First-principles data

| Formula | Symmetry | Case | measured | Functional | Remark | Result |
|---|---|---|---|---|---|---|
| WMo | R3, no. 146 | +1% strain along [1-100], no Poisson relaxation | - | DFT-PBE | - | electronic density of states near the Fermi level (within about 0.2 eV) 0.424 states/eV per atom; E_strain 1.637 meV/atom; applied uniaxial stress (σ > 0 for tension) 4.163 GPa |
| AlCu | R-3m, no. 166 | biaxially strained by -3% in the (0001) plane | unstrained AlCu (body-centered orthorhombic): band gap 0 eV (metallic, no gap) | DFT (r2SCAN) | - | computed bandgap energy 0.00 eV |
| rock-salt ZnO | Fm-3m | - | bulk modulus 202.5 GPa (powder, 300 K, high-pressure X-ray diffraction) | MACE-MPA-0+D3(BJ) (machine-learned potential) | - | bulk modulus 195 GPa |
| ZrHfO4 | I-4m2 | - | - | r2SCAN+rVV10 | - | formation energy per atom -3.86 eV atom⁻¹ |
| CaSrTi2O6 | P4mm, no. 99 | biaxially strained by -3% in the (001) plane | - | DFT-PBE | doubtful | E_strain 7.259 meV/atom |
| RbKS3 | Cmc21 | +3% uniaxial strain along [001] | - | GLLB-SC | - | computed minimum direct energy gap 2.866 eV |
| Mn3Pt | P63/mmc, no. 194 | +1.5% [1-100] uniaxial strain | - | PET-OMat-S (machine-learned potential) | - | E_strain 1.146 meV/atom; applied uniaxial stress (σ > 0 for tension) 2.642 GPa |
| Ga5AlN6 | Cm | +4.5% biaxial strain in the (100) plane | - | PBEsol+D3(BJ) | - | average electron effective mass 0.14 m0 |
| zirconium titanate (ZrTiO4) | Cm, no. 8 | -0.8% [010] uniaxial strain | - | DFT (LDA) | - | average volume per atom 13.0 A^3/atom |
| SnSi7 | R3, no. 146 | under 4.5 GPa | - | GFN1-xTB (tight binding) | - | frequency of the lowest Γ-point optical mode (negative values denote imaginary frequencies) 56.37 cm-1 |
| cobalt monoboride (CoB) | Pnma, no. 62 | - | volume 7.86 Å³/atom (diffraction) | PET-OMat-S (machine-learned potential) | - | average volume per atom 7.8 A^3/atom |
| TiIrO3 | R3c | - | - | DFT (LDA) | - | theoretical density 9.300 g/cm^3; average distance from each atom to its closest neighbor 1.968 angstrom; cell length a 4.822 angstrom; lattice constant c 15.33 angstrom; average of the 6 shortest interatomic distances from the Ir site 2.072 angstrom |
| PbTiO2S | P4mm | at 20 GPa | - | DFT-PBE | - | average volume per atom 14.0 A^3/atom |
| MgCdZn2S4 | P3m1, no. 156 | +0.75% [11-20] uniaxial strain | - | DFT-PBE | - | mh* (harmonic average over directions) 0.529 m0; E_strain 0.206 meV/atom; applied uniaxial stress (σ > 0 for tension) 0.512 GPa |
| Zr3Sn3N8 | R-3m, no. 166 | - | - | PET-OMat-S (machine-learned potential) | - | average volume per atom 13.8 A^3/atom |
| β-AgMgSb | P4/nmm | - | AgMgSb (I-4c2): volume 22.27 Å³/atom (diffraction) | MACE-MPA-0 (machine-learned potential) | - | average volume per atom 22.8 A^3/atom |